[HSE] MgCu2HfTe4 in I-42m: formation energy = -0.59 eV/atom
[r²SCAN] ordered Cd0.875Hg0.125Se0.875Te0.125 in P3m1: formation energy = -0.65 eV/atom
[GGA-PBEsol] YTaO4 in P2_1: formation energy = -3.31 eV/atom; vs expt.: YTaO4 (M' monoclinic, P2/c): formation enthalpy = -3.571 eV/atom (powder, 298 K, oxide melt solution calorimetry with literature oxide enthalpies)
[HSE] Mg4Nb2S9 in P6_3/m: formation energy = -1.19 eV/atom
[r2SCAN+D3(BJ)] ordered Hf0.75Zr0.25S1.25Se0.75 in P3m1: formation energy = -1.77 eV/atom
[vdW-DF2] Fe2CoPt in I4/mmm: formation energy = -0.07 eV/atom
[revTPSS] BaPtO3 in Cmcm (remark: doubtful: it includes the strain energy of another functional's geometry): formation energy = -1.42 eV/atom
[r²SCAN] BaCuZnGe2 in I-4m2: formation energy = -0.39 eV/atom
[r²SCAN] Mg2ZrAg in I4/mmm: formation energy = -0.04 eV/atom
[PET-OMat-S (machine-learned potential)] PtCu6Pb in P-6m2: formation energy = 0.05 eV/atom
[r2SCAN+SOC] PtPd2Au in P4/mmm: formation energy = -0.06 eV/atom
[GGA-PBEsol] Ca2AlNS2 in Cmc2_1: formation energy = -1.67 eV/atom
[r2SCAN+SOC] chalcopyrite MgSiP2 in I-42d: formation energy = -0.53 eV/atom
[HSE] V4Pt5Pd in P4/mmm: formation energy = -0.61 eV/atom
[rVV10] V3S4Se2 in P3m1: formation energy = -0.86 eV/atom
[r²SCAN] K3RbPbP2 in R3m: formation energy = -0.20 eV/atom